Simulation summary

GGA-PBEsol gives cotunnite (PbCl2) (space group Pnma) (+4.5% biaxial strain in the (001) plane, other dimensions held) (remark: doubtful) an effective mass of electrons of 0.91 m₀.
GGA-PBEsol predicts that ordered Sc0.5In0.5N (space group P4/mmm, #123) (+1% strain applied along the [110] axis) (remark: without LO-TO splitting) has an ω_max(Γ) of 512 cm⁻¹.
MACE-MPA-0 (machine-learned potential) predicts that cubic mercuric fluoride has a Voigt–Reuss–Hill shear modulus of 12.47 GPa, an E_Hill of 35.82 GPa, a single-crystal elastic constant C11 of 139.2 GPa, a single-crystal elastic constant C12 of 72.39 GPa and a single-crystal elastic constant C44 of 5.50 GPa.
GGA-PBEsol predicts that PtPdGeSi (space group Pm) has a shortest center-to-vertex distance in the Pd coordination polyhedron of 2.436 Å and a maximum distance from Pd to its first-shell neighbors of 3.035 Å.
GGA-PBE predicts that a sheet of CoNiO4 (+2% uniaxial strain along a shortest lattice vector) has a density of states within about 0.2 eV of the Fermi energy of 0.429 states/eV per atom, a spin polarisation in the vicinity of the Fermi level of -92.68 % and a largest local spin magnetic moment μ_spin of 0.766 μB.
HSE predicts that a sheet of Sn2BiNbO6 (+1.6% biaxial strain in its plane) has a computed band gap of 3.7 eV.
r²SCAN gives L12 Cu3Ag (space group Pm-3m) (-1% biaxial strain in the (001) plane) (remark: without LO-TO splitting) an ω_max(Γ) of 234 cm⁻¹.
GGA-PBEsol gives Bi2FeAlO6 (bismuth iron aluminum oxide) (space group R3, #146) a volume per atom of 12 Å³/atom.
GGA-PBEsol gives B2 AlRu a unit-cell parameter a of 2.980 Å, a density ρ of 8.033 g/cm^3 and an average nearest-neighbor distance ⟨dNN⟩ of 2.581 Å. In experiments on it, a = 2.992 Å (quoted from Fleischer et al.) and the density is 7.95 g/cm³ (B2).
GGA-PBEsol predicts that YLiSi (space group P-62m) (-1.2% biaxial strain in the (0001) plane) has a total energy per atom referenced to zero strain of 2.206 meV/atom and a half-trace of the in-plane stress tensor (compression negative) of -1.426 GPa.
GGA-PBEsol predicts that GdO (gadolinium monoxide) (space group R3m, #160) has a unit-cell parameter a of 3.753 Å, a c of 9.218 Å, a density ρ of 7.678 g/cm^3 and an average nearest-neighbor distance ⟨dNN⟩ of 2.296 Å.
MACE-MPA-0 (machine-learned potential) gives a sheet of TaMoS2Se2 (+1% biaxial strain in its plane) a total energy per atom referenced to zero strain of 2.193 meV/atom and a mean in-plane stress (σxx + σyy)/2 (negative in compression) of 1.071 N/m.
PET-OMAD-S (machine-learned potential) predicts that CdZnSe2 (space group P3m1) has a Voigt–Reuss–Hill shear modulus of 19.68 GPa, an E_Hill of 52.79 GPa, a single-crystal elastic constant C11 of 79.94 GPa, a single-crystal elastic constant C12 of 43.51 GPa, a single-crystal elastic constant C13 of 37.82 GPa and a single-crystal elastic constant C33 of 100.9 GPa.
GGA-PBEsol predicts that Heusler MnPd2Ge (remark: without LO-TO splitting) has an ω_max(Γ) of 207 cm⁻¹.
r²SCAN predicts that MnSiO3 (manganese metasilicate) (space group R3c, #161) (pressure: 2.5 GPa) has a largest local spin magnetic moment μ_spin of 4.541 μB.
GGA-PBEsol predicts that GaLuO3 (space group R3) has a bulk modulus B of 149 GPa.
WC gives the Al-In-Mn-Ni compound AlInMnNi (space group P4/mmm, #123) (ε_biax = +2% in the (001) plane) a total magnetic moment per atom of 0.7 μB/atom.
GGA-PBEsol predicts that VWN2 (vanadium tungsten nitride) (space group R-3m, #166) (pressure: 5 GPa) (remark: doubtful) has a volume per atom of 9 Å³/atom.
GGA-PBEsol predicts that NaLiAs2Se4 (space group Cm) (+2% uniaxial strain along [010]) has a maximum distance from As to its first-shell neighbors of 2.849 Å and a ⟨ε⊥⟩ of -0.452 %.
GGA-PBEsol gives TlGeI3 (space group R3m, #160) (-0.8% strain applied along the [0001] axis) an effective mass of electrons of 0.16 m₀.
r²SCAN predicts that YScAlInN4 (space group Cm, #8) (-1.2% strain applied along the [001] axis) has an effective mass of electrons of 0.45 m₀.
WC gives CrZrCN (space group P4/mmm, #123) (in the VZrCN lattice) a total magnetic moment per atom of 0.6 μB/atom.
PW91 gives TaVO5 (tantalum vanadium oxide) (space group I4mm, #107) (remark: doubtful: it includes the strain energy of another functional's geometry) an enthalpy of formation of -2.4 eV atom⁻¹.
GGA-PBE predicts that Pd2Pt2GeSi3 (space group Pm) has a volume per atom of 16 Å³/atom.
optB88-vdW predicts that AsSb3Se3Te3 (space group Cm, #8) has an effective mass of electrons of 0.14 m₀.
optB86b-vdW predicts that TaNbWC3 (tantalum niobium tungsten carbide) (space group P3m1, #156) has a density of states within about 0.2 eV of the Fermi energy of 0.419 states/eV per atom.
GGA-PBE gives SnO2 (tin dioxide) (space group P42/nmc, #137) (remark: doubtful) a mean electronic dielectric constant ε∞ of 6.117 and a long-wavelength index of refraction (isotropic average) of 2.473. As measured, SnO2 (P42/mnm) has an electronic permittivity of 4.1 (approximate value). As measured, SnO2 (rutile, P42/mnm) has a refractive index of 2.006.
r²SCAN predicts that TiSiN2O (space group Cc, #9) (ε_biax = -1.2% in the (010) plane) has a computed band gap of 2.9 eV.
RPBE gives purple plague (AuAl2) a volume per atom of 19 Å³/atom. When it is measured, the volume is 18.00 Å³/atom (diffraction).
GGA-PBE gives MnS2 (manganese disulfide) (space group Pnma, #62) a total magnetic moment per atom of 0.0 μB/atom.
GGA-PBEsol predicts that wurtzite cadmium selenide (space group P63mc, #186) has a single-crystal elastic constant C33 of 82.22 GPa, a single-crystal elastic constant C44 of 12.77 GPa, a Hill-averaged Poisson ratio of 0.370, an aggregate compressional wave velocity VP of 3.574 km s⁻¹, a transverse wave speed cT in a polycrystalline solid of 1.623 km s⁻¹ and a Debye temperature (elastic) of 178.9 K. Experiment gives CdSe (P63mc) a C33 of 84.51 GPa (single crystal, 300 K), a C44 of 13.17 GPa (hexagonal), a Poisson's ratio of 0.37, a longitudinal speed of sound of 3.57 km/s (single crystal, low temperature, resonant Brillouin scattering), a transverse speed of sound of 1.59 km/s and a Debye temperature of 180 K.
GGA-PBEsol gives NbCr2MoP4 (niobium chromium molybdenum phosphide) (space group Pm, #6) (pressure: 6 GPa) a density of states within about 0.2 eV of the Fermi energy of 0.636 states/eV per atom, a spin polarisation in the vicinity of the Fermi level of 10.25 % and a largest local spin magnetic moment μ_spin of 1.611 μB.